First-principles data

Na2AgSb (space group Cmcm, orthorhombic), temperature: 600, bands: hse06, carriers: electrons, doping: 19 | AMSET without the carriers' screening of phonons (r2SCAN's bands fitted to HSE06's, with spin-orbit coupling) | Seebeck coefficient with 10¹⁹ electrons per cm³ at 600 K by AMSET: -368 μV/K | peak power factor with electrons at 600 K by AMSET: 19.9 μW/(cm K²) | peak power factor with electrons at 600 K by AMSET along the best axis: 32.1 μW/(cm K²) | ratio of the best axis's peak power factor with electrons at 600 K by AMSET to the worst axis's at that doping: 2.9 | peak figure of merit with electrons at 600 K for an assumed lattice: 0.68
ZnAl2SiN4 (space group Pmn21, orthorhombic) | HSE06 | net moment: 0.0 μB/atom
BaNi2Ge(0001) surface (space group P63/mmc, hexagonal), non-spin-polarized | r2SCAN | work function: 1.9 eV
Sc3CoRu3In(02-21) surface (space group R-3m, rhombohedral) | r2SCAN | surface energy: 2.0 J/m2
rutile NbO2 (space group P42/mnm), (110) surface | r2SCAN+rVV10 | surface energy: 1.3 J/m2
Mg3Sb2 (space group C2/m, monoclinic), temperature: 300 | r2SCAN | lattice thermal conductivity in its best direction at 300 K by the Boltzmann equation in r2SCAN: 0.70 W/(m K) | mean lattice thermal conductivity with one isotope of each element at 300 K by the Boltzmann equation in r2SCAN: 0.68 W/(m K) | share of the heat-carrying phonons' scattering that is by four-phonon collisions at 300 K by the Boltzmann equation in r2SCAN: 15.0 % | free path beyond which half of the heat is carried at 300 K by the Boltzmann equation in r2SCAN: 9.5 nm | lattice thermal conductivity along a at 300 K by the Boltzmann equation in r2SCAN: 0.69 W/(m K) | lattice thermal conductivity along b at 300 K by the Boltzmann equation in r2SCAN: 0.66 W/(m K); vs expt.: Mg3Sb2 (P-3m1): thermal conductivity = 1.55 W/(m K) (single crystal, in the basal plane, steady state below 300 K)
Cu9Sc5Se12 (space group Cm, monoclinic), temperature: 300 | r2SCAN+rVV10 | lattice thermal conductivity in its best direction at 300 K by the Boltzmann equation in r2SCAN: 1.05 W/(m K) | mean lattice thermal conductivity with one isotope of each element at 300 K by the Boltzmann equation in r2SCAN: 0.98 W/(m K) | share of the heat-carrying phonons' scattering that is by four-phonon collisions at 300 K by the Boltzmann equation in r2SCAN: 21.5 % | free path beyond which half of the heat is carried at 300 K by the Boltzmann equation in r2SCAN: 20.2 nm | lattice thermal conductivity along a at 300 K by the Boltzmann equation in r2SCAN: 1.05 W/(m K) | lattice thermal conductivity along b at 300 K by the Boltzmann equation in r2SCAN: 0.99 W/(m K)
LaLuB2O6 (space group P-1, triclinic), temperature: 300 | Boltzmann equation in PET-MAD, on a structure that the potential relaxed and DFT didn't | share of the lattice thermal conductivity that is tunnelling between modes at 300 K by the Boltzmann equation in a learned potential: 60.28 % | share of the heat-carrying phonons' scattering that is by four-phonon collisions at 300 K by the Boltzmann equation in a learned potential: 14.3 % | free path beyond which half of the heat is carried at 300 K by the Boltzmann equation in a learned potential: 1.5 nm | lattice thermal conductivity along a at 300 K by the Boltzmann equation in a learned potential: 0.95 W/(m K) | lattice thermal conductivity along b at 300 K by the Boltzmann equation in a learned potential: 0.81 W/(m K) | lattice thermal conductivity along c at 300 K by the Boltzmann equation in a learned potential: 1.02 W/(m K)
NaFePtO4 (space group P21/c, monoclinic) | r2SCAN+U | bulk modulus: 157 GPa
KMn4GeAs2 (space group P4/mmm, tetragonal) | r2SCAN | energy of formation: -0.4 eV/atom
Li2GeAs2(010) surface (space group Fdd2, orthorhombic) | r2SCAN+rVV10 | surface energy: 0.6 J/m2
tetragonal WB(001) surface | r2SCAN | surface energy: 2.7 J/m2
Sr6MgNiAg4 (space group Amm2, orthorhombic) | r2SCAN | bulk modulus: 27 GPa
Cs2CdSiO4 (space group C2221, orthorhombic) | r2SCAN+rVV10 | density: 5.51 g/cm³ | energy above competing phases: -8 meV/atom | cohesive energy: 4.64 eV/atom
Be2Si2C3(101) surface (space group I-4m2, tetragonal) | r2SCAN | surface energy: 2.3 J/m2
Re6OsIr (space group Pmm2, orthorhombic) | r2SCAN | energy of formation: -0.1 eV/atom